Task: estimate the r2SCAN result for GaLiCs<sub>2</sub>F<sub>6</sub> [P-3m1].
Answer: volume 17.0 Å³ per atom
When it is measured, the volume is 17.20 Å³/atom (diffraction).

Task: estimate the r2SCAN result for Cr2N [P-31m].
Answer: volume 10.3 Å³ per atom
In experiments on it, the volume is 9.97 Å³/atom (diffraction).

Q: What does r2SCAN+rVV10 give for TlCs<sub>5</sub>Cl<sub>6</sub> [C2/m]?
A: The volume is 39.7 Å³ per atom.

Task: estimate the r2SCAN+rVV10 result for AuKSe<sub>2</sub> [P4/mbm].
Answer: volume 26.9 Å³ per atom
Measurements on AuKSe2 (P4/mbm) find a volume of 27.16 Å³/atom (diffraction).